DFT results

Formula, Space group, Case, Theory, Result, expt.
Ga2Al3P3As2, Imm2, -, DFT (PBE), a-axis length 3.957 angstrom; unit-cell parameter b 19.78 angstrom; c-axis lattice parameter 5.596 angstrom; D_calc 3.511 g cm⁻³; mean nearest-neighbour distance 2.403 angstrom, -
orthorhombic Mo2 Re1 S8 W1, Pmm2, -, rev-vdW-DF2, a-axis length 3.155 angstrom; unit-cell parameter b 12.33 angstrom; c-axis lattice parameter 5.491 angstrom; D_calc 6.360 g cm⁻³; mean nearest-neighbour distance 2.403 angstrom, -
trigonal C2 Si9 Sn1, P3, -, DFT (PBE), a-axis length 6.328 angstrom; c-axis lattice parameter 6.051 angstrom; D_calc 3.130 g cm⁻³; mean nearest-neighbour distance 2.020 angstrom; shortest center-to-vertex distance in the Si coordination polyhedron 1.906 angstrom; maximum first-shell bond length around silicon 2.399 angstrom, -
tetragonal Be1 O4 S1, I-4, at 4 gigapascals, DFT (PBE), a-axis length 4.369 angstrom; c-axis lattice parameter 6.941 angstrom; D_calc 2.634 g cm⁻³; mean nearest-neighbour distance 1.503 angstrom; shortest center-to-vertex distance in the S coordination polyhedron 1.480 angstrom; maximum first-shell bond length around sulfur 1.480 angstrom, "Be1 O4 S1 (I-4) at ambient pressure: a = 4.49, c = 6.9 Å (diffraction), density 2.43 g/cm³ (printed as specific gravity)"
FeCoNi2, Cm, +1% biaxial strain in the (001) plane, DFT-LDA, a-axis length 8.127 angstrom; unit-cell parameter b 2.439 angstrom; c-axis lattice parameter 4.232 angstrom; D_calc 9.342 g cm⁻³; mean nearest-neighbour distance 2.424 angstrom; shortest center-to-vertex distance in the Fe coordination polyhedron 2.434 angstrom, -
BeGeS3, R3m, -2.4% biaxial strain in the (0001) plane, PBE+D3(BJ), a-axis length 3.340 angstrom; c-axis lattice parameter 27.71 angstrom; D_calc 3.308 g cm⁻³; mean nearest-neighbour distance 2.205 angstrom; shortest center-to-vertex distance in the S coordination polyhedron 1.929 angstrom; maximum first-shell bond length around sulfur 2.391 angstrom, -
BaSrZrHfO6, Pmmm, -, DFT (PBEsol), a-axis length 4.142 angstrom; unit-cell parameter b 5.860 angstrom; c-axis lattice parameter 5.863 angstrom; D_calc 6.893 g cm⁻³; mean nearest-neighbour distance 2.236 angstrom; shortest center-to-vertex distance in the Sr coordination polyhedron 2.912 angstrom, -
orthorhombic Hf2 N4 Nb1 Zr1, Cmmm, under uniaxial strain of +2.4% in the [010] direction, DFT (PBEsol), a-axis length 6.308 angstrom; unit-cell parameter b 9.181 angstrom; c-axis lattice parameter 3.157 angstrom; D_calc 10.85 g cm⁻³; mean nearest-neighbour distance 2.229 angstrom; shortest center-to-vertex distance in the Hf coordination polyhedron 2.231 angstrom, -
3R-WS2, R3m, -, rev-vdW-DF2, a-axis length 3.173 angstrom; c-axis lattice parameter 18.55 angstrom; D_calc 7.638 g cm⁻³; mean nearest-neighbour distance 2.416 angstrom, "a = 3.162, c = 18.5 Å (rhombohedral), density 7.73 g/cm³ (3R)"
monoclinic Ir1 Pd1 Pt2 Si4, Pm, biaxially strained by +1% in the (001) plane, r2SCAN meta-GGA, a-axis length 5.579 angstrom; unit-cell parameter b 3.597 angstrom; c-axis lattice parameter 5.960 angstrom; D_calc 11.12 g cm⁻³; mean nearest-neighbour distance 2.414 angstrom; shortest center-to-vertex distance in the Pd coordination polyhedron 2.418 angstrom, -
defect chalcopyrite CdAl₂Te₄, -, biaxially strained by -3% in the (001) plane, DFT-LDA, a-axis length 5.861 angstrom; c-axis lattice parameter 12.06 angstrom; D_calc 5.424 g cm⁻³; mean nearest-neighbour distance 2.623 angstrom; shortest center-to-vertex distance in the Al coordination polyhedron 2.599 angstrom; maximum first-shell bond length around aluminum 2.617 angstrom, "unstrained CdAl2Te4 (defect chalcopyrite (uncertain), I-4): density 5.1 g/cm³; unstrained CdAl2Te4 (defect chalcopyrite, I-4): a = 6.011, c = 12.21 Å (298 K, structure uncertain)"
rhombohedral Ge1 Ru4 Si3, R3, biaxially strained by -1% in the (0001) plane, DFT (PBEsol), a-axis length 6.590 angstrom; c-axis lattice parameter 8.308 angstrom; D_calc 8.946 g cm⁻³; mean nearest-neighbour distance 2.387 angstrom; shortest center-to-vertex distance in the Si coordination polyhedron 2.375 angstrom; maximum first-shell bond length around silicon 2.981 angstrom, -
orthorhombic Eu4 Mg1 N6 Si2, Fddd, -, PBE+U, a-axis length 7.759 angstrom; unit-cell parameter b 10.50 angstrom; c-axis lattice parameter 19.76 angstrom, -
tetragonal C1 S2 Ti2, I4/mmm, at 8 gigapascals, PBE+D3(BJ), a-axis length 4.013 angstrom; c-axis lattice parameter 9.042 angstrom; D_calc 3.919 g cm⁻³; mean nearest-neighbour distance 2.201 angstrom; shortest center-to-vertex distance in the C coordination polyhedron 2.007 angstrom; maximum first-shell bond length around carbon 2.007 angstrom, -
tetragonal C1 In2 Mn6 N1, P4/mmm, biaxially strained by -1% in the (001) plane, DFT (PBEsol), a-axis length 3.801 angstrom; c-axis lattice parameter 7.727 angstrom; D_calc 8.706 g cm⁻³; mean nearest-neighbour distance 2.059 angstrom; shortest center-to-vertex distance in the C coordination polyhedron 1.901 angstrom; maximum first-shell bond length around carbon 1.957 angstrom, -
monoclinic Cd3 Se2 Te2 Zn1, Pm, -, DFT (PBEsol), a-axis length 7.120 angstrom; unit-cell parameter b 4.353 angstrom; c-axis lattice parameter 7.572 angstrom; D_calc 5.772 g cm⁻³; mean nearest-neighbour distance 2.586 angstrom; β (conventional cell) 90.07 °, -
orthorhombic Cd1 Se6 Sn5, Cmm2, under uniaxial strain of -0.5% in the [010] direction, rVV10, a-axis length 7.601 angstrom; unit-cell parameter b 22.18 angstrom; c-axis lattice parameter 4.107 angstrom; D_calc 5.658 g cm⁻³; mean nearest-neighbour distance 2.900 angstrom; shortest center-to-vertex distance in the Cd coordination polyhedron 2.731 angstrom, -
rhombohedral Co3 Ge1 S2 Sn1, R-3m, biaxially strained by -0.5% in the (0001) plane, DFT (PBEsol), a-axis length 5.089 angstrom; c-axis lattice parameter 13.02 angstrom; D_calc 7.372 g cm⁻³; mean nearest-neighbour distance 2.269 angstrom; shortest center-to-vertex distance in the Co coordination polyhedron 2.143 angstrom; maximum first-shell bond length around cobalt 2.143 angstrom, -
ZrTiN2, R-3m, -1.6% biaxial strain in the (0001) plane, DFT (PBEsol), a-axis length 3.056 angstrom; c-axis lattice parameter 15.37 angstrom; D_calc 6.697 g cm⁻³; mean nearest-neighbour distance 2.152 angstrom; shortest center-to-vertex distance in the Zr coordination polyhedron 2.240 angstrom; maximum first-shell bond length around zirconium 2.240 angstrom, -
orthorhombic C1 Ge1 Si1 Sn1, Pmm2, -, DFT (PBE), a-axis length 3.177 angstrom; unit-cell parameter b 4.029 angstrom; c-axis lattice parameter 5.858 angstrom; D_calc 5.126 g cm⁻³; mean nearest-neighbour distance 2.126 angstrom, -
Cu2NiAl, Fm-3m, at 6 GPa, DFT (PBEsol), "a-axis length 5.647 angstrom; D_calc 7.846 g cm⁻³; mean nearest-neighbour distance 2.445 angstrom; ⟨d_NN⟩ (Cu site, 8-fold coordination) 2.445 angstrom", -
hexagonal Al9 Co2 Eu1, P6/mmm, under uniaxial strain of +4.5% in the [1-100] direction, DFT (PBE), a-axis length 8.120 angstrom; c-axis lattice parameter 3.845 angstrom; D_calc 3.993 g cm⁻³; mean nearest-neighbour distance 2.523 angstrom; shortest center-to-vertex distance in the Eu coordination polyhedron 3.476 angstrom; maximum first-shell bond length around europium 4.060 angstrom, "unstrained Al9 Co2 Eu1 (P6/mmm): a = 7.865, c = 3.898 Å (293 K, diffraction)"
monoclinic C1 Si1, Cm, -, DFT (PBE), a-axis length 10.99 angstrom; unit-cell parameter b 2.804 angstrom; c-axis lattice parameter 4.547 angstrom; D_calc 3.130 g cm⁻³; mean nearest-neighbour distance 1.753 angstrom; β (conventional cell) 114.4 °, "C1 Si1 (hexagonal, P63mc): density 3.21 g/cm³ (293 K)"
rhombohedral C5 Hf2 Ti2 W1, R3m, under uniaxial strain of +1.5% in the [1-100] direction, DFT (PBEsol), a-axis length 3.165 angstrom; c-axis lattice parameter 38.23 angstrom; D_calc 10.55 g cm⁻³; mean nearest-neighbour distance 2.196 angstrom; shortest center-to-vertex distance in the W coordination polyhedron 2.178 angstrom; maximum first-shell bond length around tungsten 2.205 angstrom, -